Computed values

r2SCANh gives IrNaCs2Cl6 (space group Fm-3m, No. 225) a calculated smallest direct gap of 2.824 eV.

LAK gives CrB-type vanadium monoboride (-0.8% [010] uniaxial strain) a volume of 9.1 Å³ per atom. Measurements on unstrained VB (Cmcm) find a volume of 9.43 Å³/atom (diffraction).

HSE06+D3 predicts that F (space group C2/m) has a lowest optical phonon at the zone centre (negative if imaginary) of 51.78 cm⁻¹.

rVV10 gives tantalum(IV) selenide (space group R-3m, No. 166) (biaxially strained by +3% in the (0001) plane, cell otherwise fixed) a density of states within about 0.2 eV of the Fermi level of 0.671 states/eV per atom, a mean Fermi velocity of 4.113 10⁵ m/s, an energy relative to the unstrained cell of 17.65 meV/atom and a mean in-plane stress, positive in tension of 3.766 GPa.

MS-PBEl predicts that InBPAs (space group Pmm2) has a volume of 19.2 Å³ per atom.

r2SCAN predicts that D022 TaNi3 (space group I4/mmm) (-2.4% biaxial strain in the (001) plane) has a lowest optical phonon at the zone centre (negative if imaginary) of 158.3 cm⁻¹.

rev-vdW-DF2 predicts that AlBN2 (space group Cm, No. 8) has a shortest distance from Al to its first shell of neighbours of 1.865 Å and a longest distance from Al to its first shell of neighbours of 2.126 Å.

SOGGA11 predicts that SbScO3 (space group R3m, No. 160) has an electron effective mass of 1.04 electron masses.

r2SCAN predicts that MgNaRbO2 (space group C2/c, No. 15) (5 GPa) has a lowest optical phonon at the zone centre (negative if imaginary) of 69.16 cm⁻¹, a mean electronic relative permittivity of 2.849 and a long-wavelength refractive index (mean over directions) of 1.688.

r2SCAN gives BaTiO3 (space group P21/m) (remark: doubtful: two programs disagree under PBEsol) a lattice constant a of 6.168 Å.

PBEsol predicts that SnPb2SrTe4 (space group P2/m, No. 10) (remark: without LO-TO splitting) has a highest zone-center phonon of 131 cm⁻¹.

vdW-DF-cx predicts that Ge2C3 (space group C2/m, No. 12) (remark: doubtful: it includes the strain energy of another functional's geometry) has a formation energy of 0.91 eV per atom.

HSE06 predicts that ordered GaP0.75As0.25 (space group Pmm2, No. 25) has a calculated smallest direct gap of 2.187 eV.

LDA gives ReV (space group Pm-3m, No. 221) a volume of 13.4 Å³ per atom.

DD-r2SCANH predicts that ordered Mg0.5Hg0.5Se0.5Te0.5 (space group R3m, No. 160) has a calculated band gap of 1.28 eV.

HSE06 predicts that SnLa4S3 (space group I4/mmm, No. 139) has a volume of 27.9 Å³ per atom.

HSE06 predicts that In2Al2P3Bi (space group Amm2, No. 38) has a calculated smallest direct gap of 0.696 eV.

HISS gives SrCoS2O8 (space group C2/m) (on the lattice of BaCoS2O8) (remark: without LO-TO splitting) a highest zone-center phonon of 1283 cm⁻¹.

HSE06 predicts that AgEuTeF (space group P4/nmm, No. 129) has a formation energy of -2.07 eV per atom.

HSE06+D3(BJ) predicts that Sc2S3 (space group P-3m1) has a volume of 20.4 Å³ per atom.

EV93 gives dimercury diiodide (space group I4/mmm, No. 139) a calculated smallest direct gap of 2.236 eV.

TPSSh gives RbCsGeCl4 (space group I4mm, No. 107) (-1% [110] uniaxial strain) a volume of 33.3 Å³ per atom.

HSE06 predicts that CuAg2Fe (space group P4/mmm, No. 123) has a formation energy of 0.17 eV per atom.

OFR2 gives Al4NbTi (space group F-43m, No. 216) a volume of 15.6 Å³ per atom.

HISS gives PbNiO3 (space group R-3, No. 148) (remark: doubtful: it relaxed to a cell whose proportions differ from the given one's by over 8%) a volume of 16.0 Å³ per atom.

mBEEF gives NaScSSe (space group P3m1) a volume of 23.9 Å³ per atom.

LDA gives MgCd2ZnSe4 (space group P-42m) a hole mass (harmonic mean over directions) of 0.252 m_e.

MACE-MPA-0 (machine-learned potential) gives Al3Cu4Rh (space group P3m1, No. 156) a shear modulus (Hill average) of 45.45 GPa, a Young's modulus (Hill average) of 121.1 GPa, an elastic constant C11 of 174.7 GPa, an elastic constant C12 of 89.19 GPa, an elastic constant C13 of 85.60 GPa and an elastic constant C33 of 218.3 GPa.

PET-OMAD-S (machine-learned potential) gives ZnInAlS4 (space group I-4) a formation energy of -0.83 eV per atom.

LDA gives RbPS3 (space group Immm, No. 71) a calculated band gap of 1.78 eV.

SOGGA predicts that MnRh2Al3 (space group P4/mmm) (remark: without LO-TO splitting) has a highest zone-center phonon of 413 cm⁻¹.

optB88-vdW gives Al2AgAsSe2 (space group I-4m2, No. 119) a volume of 24.9 Å³ per atom.